PBE+D3(BJ) gives tetragonal bismuthyl chloride (-1% strain applied along the [001] axis) a mean transverse strain of 0.194 %.

DFT (PBEsol) gives dhcp Al (P63/mmc) a density of states within about 0.2 eV of the Fermi level of 0.397 states/eV per atom and a mean Fermi velocity of 13.06 10⁵ m/s.

revTPSS gives W2MoGe3Si3 (I4mm) (+1% (001) biaxial strain) (remark: doubtful: the average over energy may be far from the value at the Fermi level itself, and can even change the other way) a density of states within about 0.2 eV of the Fermi level of 0.140 states/eV per atom.

DFT (PBE) predicts that ordered Mg0.875Zn0.125O (P2/m) (+3% (010) biaxial strain) has an energy relative to the unstrained cell of 17.67 meV/atom and a mean in-plane stress, positive in tension of 9.632 GPa.

PET-OMAD-S (machine-learned potential) predicts that Cd3B2Pb3C2 (P-6m2) has a shear modulus (Hill average) of 23.33 GPa, a Young's modulus (Hill average) of 63.08 GPa, an elastic constant C11 of 103.6 GPa, an elastic constant C12 of 59.18 GPa, an elastic constant C13 of 52.01 GPa and an elastic constant C33 of 105.9 GPa.

DFT (PBEsol) gives LiNbO3-type magnesium metasilicate (+3% strain applied along the [0001] axis) a volume of 8.7 Å³/atom. Measurements on unstrained MgSiO3 (Pbca) find a volume of 10.42 Å³/atom (diffraction).

PBEsol+SOC gives Li3NbTe3S (R3m) an electron effective mass of 1.37 m_e.

DFT (PBE) predicts that CrTiZrN3 (Imm2) (-0.5% (001) biaxial strain) has a longest distance from Cr to its first shell of neighbours of 2.187 Å and a strain normal to the (001) plane of 0.385 %.

PET-OMat-S (machine-learned potential) gives VN (vanadium(III) nitride) (P63/mmc) a formation energy of -1.10 eV/atom. In the lab, VN (face centred cubic, Fm-3m) shows a formation enthalpy of -218 kJ/mol.

rSCAN predicts that SbGaN2 (P3m1) has a computed band gap of 0.27 eV.

PET-OMat-S (machine-learned potential) predicts that CrW2CN2 (Amm2) has a lowest optical phonon at the zone centre (negative if imaginary) of 76.24 cm⁻¹.

DFT (PBEsol) gives an ultrathin sheet of ZrTe2 (zirconium(IV) telluride) (both in-plane lattice constants changed by +1.5%) a mean distance to the nearest neighbour of 2.890 Å, a height between the outermost atoms of 3.575 Å, a shortest distance from Zr to its first shell of neighbours of 2.890 Å and a longest distance from Zr to its first shell of neighbours of 2.890 Å.

r2SCAN+rVV10 gives NbReS2Se2 (Cm) a computed band gap of 0.52 eV.

TPSS gives B1 hafnium(III) nitride a bulk modulus of 280 GPa. Experiment gives HfN (Fm-3m) a bulk modulus of 306 GPa (rock salt).

GW (G0W0@PBE) predicts that Be3ZnO4 (I-42m) has a computed smallest direct gap of 6.834 eV.

PET-OMat-S (machine-learned potential) gives Mo7Ag (C2/m) (+2% (001) biaxial strain) an energy relative to the unstrained cell of 13.40 meV/atom and a mean in-plane stress, positive in tension of 6.577 GPa.

DFT (PBEsol) gives GaP (gallium monophosphide) (Pa-3) a bulk modulus of 80 GPa. Experimentally, GaP (F-43m) has a bulk modulus of 88.7 GPa.

r2SCAN meta-GGA predicts that PbGe7 (P3m1) (remark: doubtful: it includes the strain energy of another functional's geometry) has a formation energy of 0.14 eV/atom.

GLLB-SC predicts that ordered Ge1.5Si1.5N4 (Imm2) (+1% (001) biaxial strain) has an electron effective mass of 0.39 m_e.

r2SCAN meta-GGA gives HfZr2GeO8 (Amm2) (under an applied pressure of 3 GPa) a longest distance from Zr to its first shell of neighbours of 2.054 Å and a change in volume of -1.687 %.

PET-OMAD-S (machine-learned potential) predicts that delta-titanium(III) nitride (+1% (001) biaxial strain) has an energy relative to the unstrained cell of 3.771 meV/atom and a mean in-plane stress, positive in tension of 6.323 GPa.

DFT-LDA predicts that Mg2PbZn3Te6 (P3m1) has a computed smallest direct gap of 1.111 eV.

GLLB-SC predicts that YAl3N4 (C2/m) has a hole mass (harmonic mean over directions) of 0.749 m_e.

DFT (PBE) gives Ruddlesden–Popper Sr3Ti2O7 (I4/mmm) (-1.6% strain applied along the [110] axis) an electron effective mass of 0.61 m_e.

r2SCAN meta-GGA predicts that NaFeF3 (sodium iron trifluoride) (Cmcm) (opposite spins on successive (001) layers) has a largest spin moment on one atom of 3.461 μB. When NaFeF3 (Pnma) is measured, the ordered moment is 4.25 μB (for Fe, at 2 K, by neutron diffraction, on a powder).

DFT (PBEsol) predicts that a sheet of Ge2PBr (-1% biaxial strain in its plane) has an ionization potential of 5.26 eV.

HSEsol predicts that Sc2InGaS6 (R3) has a computed smallest direct gap of 2.018 eV.

GFN1-xTB (tight binding) gives Si3CGe2 (Imm2) (+2% strain along the [010] axis, no transverse cell relaxation) a computed band gap of 0.00 eV.

DFT (PBE) predicts that TiTaFe2 (Fm-3m) has a magnetic moment of 0.20 μB/atom.

optB88-vdW predicts that Pd2GeSi (Pmma) has a density of states within about 0.2 eV of the Fermi level of 0.239 states/eV per atom.

MACE-MPA-0 (machine-learned potential) predicts that Ge2HfSnO6 (I4/m) (remark: without LO-TO splitting) has a highest zone-center phonon of 781 cm-1.

DFT (PBEsol) gives MoPb2 (P6222) a formation energy of 0.67 eV/atom.